Relaxed structures from a DFT study of Ba on Hf's site in HfS2 (P-3m1)

They can include metastable forms and reference structures, such as a clean host or a free molecule. Learned potentials proposed many of the starting structures, and made any amorphous part.

A periodic cell (BaHf17S36, charge -2), relaxed in DD-RSH-CAM with forces of up to 0.19 eV/Å left:
54
Lattice="10.8913 0 0 5.4457 9.4321 0 0 0 11.7602" pbc="T T T"
Ba 10.884 0.001 1.301
S 9.078 5.237 1.304
S 12.695 5.244 1.317
S 10.89 8.368 1.316
S 3.635 2.101 1.381
S 7.264 2.097 1.38
S 5.447 5.248 1.379
S 10.9 2.749 1.57
S 7.837 8.067 1.563
S 13.943 8.055 1.565
S 1.807 1.039 4.428
S 5.452 1.046 4.426
S 9.095 1.041 4.429
S 3.632 4.192 4.429
S 7.271 4.192 4.428
S 5.453 7.352 4.433
S 10.898 4.207 4.463
S 9.095 7.326 4.46
S 12.699 7.328 4.462
Hf 0.005 0.002 5.92
Hf 1.819 3.148 5.87
Hf 5.453 3.145 5.859
Hf 9.084 3.148 5.87
Hf 3.627 6.284 5.872
Hf 7.275 6.285 5.87
Hf 10.896 6.288 5.909
Hf 9.087 9.428 5.865
Hf 12.706 9.426 5.87
S 3.636 2.092 7.295
S 7.268 2.093 7.296
S 10.897 2.102 7.315
S 5.452 5.242 7.297
S 9.067 5.228 7.317
S 12.726 5.227 7.315
S 7.272 8.381 7.31
S 10.896 8.401 7.314
S 14.522 8.381 7.311
S 5.448 1.071 10.249
S 10.891 4.193 10.183
S 9.084 7.336 10.185
S 12.697 7.334 10.183
S 3.647 4.185 10.254
S 7.245 4.183 10.254
S 1.736 1.002 10.43
S 9.161 0.991 10.445
S 5.441 7.446 10.46
Hf 3.605 0.001 11.653
Hf 9.109 3.122 11.657
Hf 12.686 3.121 11.658
Hf 5.451 3.152 11.711
Hf 7.263 6.323 11.658
Hf 10.891 6.287 11.682
Hf 14.514 6.313 11.654
Hf 12.724 9.43 11.656

A periodic cell (BaHf17S36, charge +2), relaxed in HSE06 with forces of up to 0.19 eV/Å left:
54
Lattice="10.8913 0 0 5.4457 9.4321 0 0 0 11.7602" pbc="T T T"
S 7.283 2.097 1.132
S 12.734 5.225 1.337
S 3.585 2.103 1.378
S 5.427 5.277 1.372
S 10.547 2.988 1.451
S 9.5 4.786 1.504
S 11.434 8.232 1.504
S 13.521 8.259 1.488
S 8.119 7.891 1.564
Ba 5.451 9.376 1.999
S 5.48 0.988 4.423
S 3.656 4.152 4.439
S 7.314 4.154 4.423
S 1.812 0.983 4.455
S 9.139 0.991 4.463
S 10.928 4.161 4.496
S 5.48 7.335 4.465
S 9.133 7.279 4.496
S 12.728 7.282 4.501
Hf 5.493 3.096 5.839
Hf 1.854 3.111 5.894
Hf 9.1 3.112 5.895
Hf 3.652 6.228 5.902
Hf 7.312 6.228 5.89
Hf 10.924 6.24 5.944
Hf 9.127 9.386 5.887
Hf 12.719 9.395 5.898
Hf 5.473 9.396 6.047
S 3.67 2.057 7.295
S 7.287 2.059 7.308
S 5.479 5.189 7.297
S 9.091 5.181 7.34
S 12.758 5.183 7.339
S 7.315 8.328 7.349
S 14.529 8.327 7.349
S 10.926 8.36 7.337
S 10.925 2.084 7.353
S 10.931 4.242 10.113
S 12.677 7.278 10.123
S 9.137 0.999 10.161
S 5.246 1.106 10.179
S 3.593 4.224 10.217
S 7.107 4.336 10.181
S 9.089 7.324 10.243
S 1.501 0.967 10.675
S 5.339 7.667 10.697
Hf 8.961 3.11 11.239
Hf 7.224 0.127 11.262
Hf 3.466 0.089 11.623
Hf 12.7 3.213 11.624
Hf 10.889 6.274 11.578
Hf 14.432 6.266 11.629
Hf 7.087 6.406 11.606
Hf 5.399 3.174 11.728

A periodic cell (BaHf17S36, charge +2), relaxed in DD-RSH-CAM with forces of up to 0.15 eV/Å left:
54
Lattice="10.8913 0 0 5.4457 9.4321 0 0 0 11.7602" pbc="T T T"
S 7.286 2.096 1.13
S 12.732 5.226 1.342
S 3.586 2.101 1.381
S 5.428 5.279 1.375
S 10.545 2.988 1.451
S 9.499 4.782 1.508
S 11.437 8.235 1.508
S 13.519 8.261 1.489
S 8.134 7.882 1.564
Ba 5.455 9.372 2
S 5.48 0.988 4.421
S 3.654 4.153 4.434
S 7.313 4.155 4.421
S 1.811 0.982 4.455
S 9.14 0.99 4.465
S 10.929 4.162 4.492
S 5.479 7.335 4.464
S 9.134 7.277 4.493
S 12.729 7.28 4.496
Hf 5.489 3.099 5.838
Hf 1.855 3.114 5.894
Hf 9.102 3.114 5.895
Hf 3.651 6.227 5.902
Hf 7.312 6.229 5.89
Hf 10.925 6.24 5.945
Hf 9.128 9.385 5.888
Hf 12.718 9.391 5.898
Hf 5.474 9.394 6.052
S 3.669 2.055 7.297
S 7.287 2.058 7.308
S 5.479 5.191 7.3
S 9.092 5.183 7.344
S 12.758 5.183 7.344
S 10.925 8.359 7.342
S 10.927 2.085 7.356
S 7.319 8.327 7.355
S 14.528 8.325 7.354
S 10.932 4.247 10.111
S 12.672 7.275 10.122
S 9.14 0.997 10.152
S 5.245 1.108 10.175
S 3.592 4.225 10.216
S 7.105 4.336 10.177
S 9.087 7.325 10.234
S 1.496 0.965 10.677
S 5.337 7.674 10.699
Hf 8.963 3.109 11.233
Hf 7.226 0.126 11.256
Hf 3.465 0.088 11.62
Hf 12.699 3.213 11.625
Hf 10.881 6.278 11.585
Hf 14.43 6.267 11.631
Hf 7.086 6.406 11.603
Hf 5.399 3.174 11.729
